{"formula": "tetragonal FrLiHgS2", "sg": "I-4m2, tetragonal", "xc": "PET-MAD-S 1.6 (machine-learned potential)", "bulk modulus [GPa]": 27}
{"formula": "tetragonal Cu4PtAg4", "sg": "I4/mmm, tetragonal", "xc": "MACE-MPA-0 (machine-learned potential)", "bulk modulus [GPa]": 107}
{"formula": "orthorhombic BaMgGe", "sg": "Pnma, orthorhombic", "xc": "r2SCAN", "bulk modulus [GPa]": 31}
{"formula": "Ba2ZnAsSb", "sg": "Cmc21", "xc": "PET-OMat-S (machine-learned potential)", "bulk modulus [GPa]": 34}
{"formula": "monoclinic Ba4GeTeBr2", "sg": "P2/m, monoclinic", "xc": "SG4", "bulk modulus [GPa]": 21}
{"formula": "tetragonal WIr8", "sg": "I4/mmm, tetragonal", "xc": "PBEsol", "bulk modulus [GPa]": 380}
{"formula": "trigonal ordered In0.75Ga1.25NAs", "sg": "P3m1, trigonal", "xc": "SevenNet-0 (machine-learned potential)", "bulk modulus [GPa]": 56}
{"formula": "cubic TiNb3Co8Al4", "sg": "Pm-3m, cubic", "xc": "MACE-MPA-0 (machine-learned potential)", "bulk modulus [GPa]": 210}
{"formula": "orthorhombic MoPdRh7", "sg": "Imm2, orthorhombic", "xc": "MACE-MPA-0 (machine-learned potential)", "bulk modulus [GPa]": 252}
{"formula": "hexagonal MgLuScB6", "sg": "P-6m2, hexagonal", "xc": "HSE06", "bulk modulus [GPa]": 179}
{"formula": "orthorhombic RbKPtTe2", "sg": "Imm2, orthorhombic", "xc": "SevenNet-l3i5+D3(BJ) (machine-learned potential)", "bulk modulus [GPa]": 28}
{"formula": "triclinic ordered Ba0.5Sr0.5Al2O4", "sg": "P1, triclinic", "xc": "r2SCAN", "bulk modulus [GPa]": 86}
{"formula": "CaMn2Bi2", "sg": "P21/m", "xc": "SevenNet-l3i5 (machine-learned potential)", "remark": "not the ground state", "bulk modulus [GPa]": 23, "lab value": "CaMn2Bi2 (trigonal La2O3-type, P-3m1): bulk modulus = 38.6 GPa (single crystal, 296 K, single-crystal XRD compression curve)"}
{"formula": "tetragonal Ce2InGe2", "sg": "P4/mbm, tetragonal", "xc": "MACE-MPA-0 (machine-learned potential)", "bulk modulus [GPa]": 60}
{"formula": "monoclinic Cd4Zn2S3Te3", "sg": "Cm, monoclinic", "xc": "Stillinger-Weber (force field)", "bulk modulus [GPa]": 58}
{"formula": "monoclinic Fe2Co5Ni4Pd", "sg": "C2/m, monoclinic", "xc": "EAM (force field)", "bulk modulus [GPa]": 162}
{"formula": "triclinic LiInF3", "sg": "P-1, triclinic", "xc": "PBEsol", "bulk modulus [GPa]": 27}
{"formula": "rhombohedral ordered NaTa0.5Nb0.5O3", "sg": "R3, rhombohedral", "xc": "PBEsol", "bulk modulus [GPa]": 126}
{"formula": "tetragonal MoRh6Ga", "sg": "P4/mmm, tetragonal", "xc": "HSE06", "bulk modulus [GPa]": 277}
{"formula": "rhombohedral PdAu2Zn2", "sg": "R-3m, rhombohedral", "xc": "PET-OMat-S (machine-learned potential)", "bulk modulus [GPa]": 123}
{"formula": "orthorhombic CaMgSb2", "sg": "Pmmn, orthorhombic", "xc": "PBEsol", "bulk modulus [GPa]": 41}
{"formula": "Sr2CaRuO6", "sg": "Fm-3m", "xc": "PBEsol", "remark": "not the ground state", "bulk modulus [GPa]": 125}
{"formula": "TiNb2B2", "sg": "P4/mbm", "xc": "MACE-MPA-0 (machine-learned potential)", "bulk modulus [GPa]": 253}
{"formula": "orthorhombic AgCu9", "sg": "Pmmm, orthorhombic", "xc": "EAM (force field)", "bulk modulus [GPa]": 137}